Q: What does an independent-particle absorption spectrum (r2SCAN, shifted to HSE06's gap) give for AlSiP [No. 62] (gap: HSE06, wavelength: 589, thickness: 500)?
A: The theoretical optical absorption edge minus bandgap is 0.78 eV, the variation of the optical absorption onset with polarisation is 0.44 eV, the α(589 nm) is 0.13 per μm, the maximum theoretical power conversion efficiency (PCE) of a solar absorber layer 500 nm thick is 10.7 %, the n at 589 nm is 3.35 and the Δn at 589 nm is 0.124.

Task: estimate the r²SCAN result for Ni3AuAs2Se2 [No. 164].
Answer: V/N 16.1 Å^3/atom

Q: What does r2SCAN+U give for Suzuki phase Na6MnCl8?
A: The theoretical minimum direct band gap is 4.85 eV.

Task: estimate the HSE result for RuP3 [P-1].
Answer: V/N 15.0 Å^3/atom

Q: What does AFQMC on cohesion (against r2SCAN) give for dolomite-type MgCd(CO3)2 [No. 148]?
A: The cohesive energy correction ΔE_coh from AFQMC is -0.06 eV/atom.

Task: estimate the r²SCAN result for EuAg5 [No. 191].
Answer: V/N 21.2 Å^3/atom
Experimentally, it has a volume of 21.17 Å³/atom (diffraction).

Q: What does r²SCAN give for SrPtF6 [No. 166]?
A: The density is 6.19 g cm⁻³ and the cohesive energy Ec is 4.22 eV/atom.

Q: What does r²SCAN give for CaCdB2O5 [No. 7]?
A: The theoretical bandgap energy is 3.79 eV.

Task: estimate the r²SCAN result for Ta3Co2Ni4Ga3 [No. 139].
Answer: modulus of rigidity 72 GPa and Young's modulus E 194 GPa

Task: estimate the RPBE result for PdBi2 [No. 205] (compare: structure).
Answer: V0 (RPBE) 27.33 Å^3/atom and ΔEf (RPBE) -0.177 eV/atom
In experiments on PdBi2 (I4/mmm), the volume is 24.46 Å³/atom (diffraction).

Q: What does r2SCAN+rVV10 give for BaCuN [No. 15]?
A: The modulus of rigidity is 23 GPa and the Young's modulus E is 62 GPa.

Task: estimate the r²SCAN result for CaNiSi [P4/nmm].
Answer: net spin moment 0.00 μB/atom

Q: What does r²SCAN give for Cs3BiF6 [No. 223]?
A: The density is 4.00 g cm⁻³ and the cohesive energy Ec is 3.73 eV/atom.

Task: estimate the HSE result for Rb2Nb2O5S [No. 99].
Answer: theoretical minimum direct band gap 2.46 eV

Q: What does r²SCAN give for EuTaN2 [No. 227]?
A: The net spin moment is 1.67 μB/atom.

Task: estimate the r2SCAN+U result for Na2Lu2FeO5 [No. 1].
Answer: formation energy with respect to competing phases 34 meV per atom

Task: estimate the r²SCAN result for GdC4 [No. 12].
Answer: electronic density of states at the Fermi level N(EF) 0.273 per eV per atom

Q: What does GGA-PBE give for LaFe2Co3 [No. 191]?
A: The V/N is 14.9 Å^3/atom.

Q: What does r²SCAN give for RbTaF6 [R-3]?
A: The density is 4.86 g cm⁻³, the formation energy with respect to competing phases is -58 meV per atom and the cohesive energy Ec is 5.27 eV/atom.

Q: What does r2SCAN+rVV10 give for CaTiN2 [No. 122]?
A: The heat of formation is -1.61 eV/atom.

Task: estimate the r²SCAN result for GdHfOs4 [F-43m].
Answer: modulus of rigidity 72 GPa and Young's modulus E 196 GPa

Q: What does r²SCAN give for BaMnCuAs2 [No. 129]?
A: The maximum local magnetic moment is 3.91 Bohr magnetons, the μ_0M_s is 0.00 T, the magnitude of the spin polarization at the Fermi level is 0.0 % and the energy of the lowest non-ferromagnetic order relative to the ferromagnetic state is -394 meV per magnetic atom.

Q: What does r²SCAN give for Mn3O2(SO4)2 [No. 14]?
A: The heat of formation is -1.72 eV/atom.

Q: What does r2SCAN+rVV10 give for Bi2FeTe4 [R-3m]?
A: The maximum local magnetic moment is 3.37 Bohr magnetons and the μ_0M_s is 0.00 T.